[PBE+D3] orthorhombic Sb₂Se₃: static dielectric constant = 86; vs experiment: static permittivity 110 (298 K, approximate, 10-16.5 GHz)
[r²SCAN+D4] Li₂MoO₄ (R-3, No. 148): static dielectric constant = 5; vs experiment: static permittivity 5.5 (ceramic, at microwave frequency)
[r²SCAN0] cubic perovskite KZnF₃: static dielectric constant = 8; vs experiment: static permittivity 8.6 (single crystal, infrared reflectivity at room temperature)
[LDA] tetragonal BaMoO₄: static dielectric constant = 10; vs experiment: static permittivity 9.3 (ceramic, microwave frequency)